At the HSE06 level, rhombohedral Zr6Ag7F31 [R-3] (+1% uniaxial strain along [11-20], other dimensions held) shows a calculated energy gap of 4.91 eV.
According to r2SCAN, rhombohedral GaHf6N [R-3] has a density of electronic states g(E) within roughly 0.2 eV on either side of the Fermi level of 0.686 states/eV per atom.
According to PBEsol, cubic TiKCs2F6 [Fm-3m] has a net magnetic moment μ of 0.10 μ_B/atom.
At the PBEsol+DMFT level, antiperovskite InTi3N (+1% biaxial strain in the (001) plane) shows a maximum PM-phase persistent d-shell moment of 0.274 μ_B, a largest unscreened (instantaneous) d-shell local moment of 1.629 μ_B and a ratio of the quasiparticle effective mass to the band mass of 1.349.
According to PET-OMat-S (machine-learned potential), O3-CoNaO2 (+1% uniaxial strain along [1-100]) has a strain energy of 0.802 meV atom⁻¹ and a uniaxial stress (tension positive) of 2.667 GPa.
According to bond-order (force field), hexagonal ZnTe [P63mc] (+1% biaxial strain in the (0001) plane) has a volume per atom of 27.7 Å³/atom. Experiment gives unstrained ZnTe (F-43m) a volume of 28.22 Å³/atom (diffraction).
According to HSE06, monoclinic HgPb5S6 [C2/m] (+1.6% biaxial strain in the (001) plane) has an a-axis lattice constant of 7.378 Å, a unit cell dimension b of 12.60 Å, a unit-cell parameter c of 7.212 Å, a D_calc of 7.565 g/cc, an average nearest-neighbor distance of 2.831 Å and a minimum first-shell distance around Pb of 2.841 Å.
At the r2SCAN level, cubic InWBa2O6 [Fm-3m] (on the lattice of Ba2WAlO6) shows a Voigt-Reuss-Hill Poisson ratio ν_VRH of 0.334, a longitudinal wave velocity of the polycrystalline aggregate of 6.918 km s⁻¹, a polycrystalline shear wave velocity of 3.456 km s⁻¹ and a ΘD (elastic) of 497.7 K.